DFT results

ordered W0.5Mo0.5Te2 (#187) was studied in r2SCAN+rVV10, where its bulk modulus B equals 40 GPa.

L12 ScIr3 (Pm-3m) was studied in revPBE, where its bulk modulus B equals 235 GPa.

Within r2SCAN, Sr3In3Si2TaO14 (P321) (remark: doubtful: the cell is unstable against strain in DFT) is found to have a bulk modulus B of 96 GPa.

Within SevenNet-0 (machine-learned potential), Al2Pt8Te (#123) is found to have a bulk modulus B of 148 GPa.

ordered In0.5Ga0.5Se (#164) was studied in PET-OMAD-S+D3(BJ) (machine-learned potential), where its bulk modulus B equals 36 GPa.

TiSi2TaC4 (#156) was studied in PET-OMAD-S (machine-learned potential), where its bulk modulus B equals 190 GPa.

As measured, HfC (Fm-3m) has a bulk modulus of 241 GPa (298 K). NaCl-type HfC was studied in r2SCAN, where its bulk modulus B equals 253 GPa.

YKS2 (#166) (cell parameters taken from KBiS2) was studied in LDA, where its bulk modulus B equals 39 GPa.

Within PET-OMat-S (machine-learned potential), CoFe6 (#12) is found to have a bulk modulus B of 143 GPa.

AlInO3 (#155) was studied in revPBE+D3(BJ), where its bulk modulus B equals 191 GPa.

Ni6Pd3Fe2Mn (#25) was studied in PET-OMat-S (machine-learned potential), where its bulk modulus B equals 164 GPa.

TaNbCN (Pmm2) was studied in MACE-MPA-0 (machine-learned potential), where its bulk modulus B equals 324 GPa.

Within SevenNet-0+D3(BJ) (machine-learned potential), ordered ScI1.5Br1.5 (#146) is found to have a bulk modulus B of 11 GPa.

Within LDA, CsCl-type RhMn is found to have a bulk modulus B of 230 GPa.

Within PET-OMat-S (machine-learned potential), CdHgS2 (R3m) is found to have a bulk modulus B of 51 GPa.

Experiment gives Al2ZnO4 (Fd-3m) a bulk modulus of 202 GPa (normal spinel, powder). Within SevenNet-l3i5 (machine-learned potential), gahnite (Al2ZnO4) is found to have a bulk modulus B of 191 GPa.

Within PBE+D3(BJ), NbWSe3Te (P3m1) is found to have a bulk modulus B of 49 GPa.

Within PET-OMAD-S (machine-learned potential), ordered Nb0.5Ta0.5C (#123) (cell parameters taken from ZrTaC2) is found to have a bulk modulus B of 229 GPa.

As measured, unstrained CdS (P63mc) has a bulk modulus of 61.5 GPa. Within rev-vdW-DF2, CdS (P3221) (on the lattice of HgS) is found to have a bulk modulus B of 48 GPa.

Within SevenNet-l3i5 (machine-learned potential), Cr6PAs5 (R32) is found to have a bulk modulus B of 94 GPa.

VWC (#33) was studied in PET-OMat-S (machine-learned potential), where its bulk modulus B equals 279 GPa.

Sn3P4 (#176) was studied in PET-MAD-S 1.6 (machine-learned potential), where its bulk modulus B equals 48 GPa.

Within PET-OMat-S (machine-learned potential), Na2Re2AsP (P4mm) is found to have a bulk modulus B of 59 GPa.

Measurements on HO (P41212) find a bulk modulus of 13.6 GPa (solid). HO (#92) was studied in rev-vdW-DF2, where its bulk modulus B equals 23 GPa.